Simulation summary

## TiNbCN [#11]
WC results
calculated band gap: 0.00 eV

## barium copper aluminum sulfide (BaCu₂AlS₄) [#121]
optB86b-vdW results
calculated band gap: 0.00 eV

## niobium cadmium carbide (Nb₂CdC) [#194]
r²SCAN results
calculated band gap: 0.00 eV

## VCrRu2 [P4/mmm]
r²SCAN results
calculated band gap: 0.00 eV

## barium titanium platinum oxide (Ba₂TiPtO₆) [#225], lattice parameters set to Ba₂ZrPtO₆ values
LDA results
calculated band gap: 0.80 eV

## chalcopyrite copper gallium telluride [#122]
HSE12 results
calculated band gap: 1.62 eV
observed: band gap 1.2 eV (chalcopyrite, 300 K)

## SrYAg2 [P4/mmm]
GGA-PBEsol results
calculated band gap: 0.00 eV

## magnesium silicide (MgSi₅) [#187]
r²SCAN results
calculated band gap: 0.00 eV

## Ga₇P₃As₂Sb₂ [#160], +3.6% [112̄0]/[0001] shear strain
r²SCAN results
calculated band gap: 0.00 eV

## RbNaLi2Se2 [P4mm]
HSE12 results
calculated band gap: 3.15 eV

## strontium lutetium gold sulfide (SrLuAuS₃) [#63]
HSE results
calculated band gap: 2.62 eV

## CaZrPd2 [P4/mmm]
HSE12 results
calculated band gap: 0.00 eV

## strontium nickel silicide (SrNi₂Si₂) [#139], -2.4% (001) biaxial strain
r²SCAN results
calculated band gap: 0.00 eV

## Cd3ZnSe3Te [Cm], at 1.5 GPa
GGA-PBEsol results
calculated band gap: 0.45 eV

## PrAlO3 [R-3c]
HSE results
remark: doubtful
calculated band gap: 4.71 eV

## intermetallic HfPtCuZn [#216]
rSCAN results
calculated band gap: 0.00 eV

## V3Si2Ge4 [C2]
r²SCAN+rVV10 results
calculated band gap: 0.00 eV

## intermetallic Co₂Al₃ [#139]
HSE results
calculated band gap: 0.00 eV

## CdAl₂S₄ (cadmium thioaluminate) [#166]
r²SCAN+D3(BJ) results
calculated band gap: 1.94 eV
observed: CdAl2S4 (tetragonal, I-4): band gap 4.2 eV (approximate)

## magnesium mercury oxide (MgHgO₂) [#166], +2.4% strain applied along the [0001] axis
DD-RSH-CAM results
calculated band gap: 3.83 eV

## palladium boride (Pd₂B) [#12]
HSEsol results
calculated band gap: 0.00 eV

## intermetallic InGa [#227]
HISS+SOC results
calculated band gap: 0.00 eV

## intermetallic Pt₅In [#189], +0.8% (0001) biaxial strain
HSE results
calculated band gap: 0.00 eV

## monoclinic copper germanium sulfide, -0.8% strain applied along the [001] axis
HISS results
calculated band gap: 2.06 eV
observed: unstrained Cu2GeS3 (Cc): band gap 1.59 eV (exciton photoluminescence)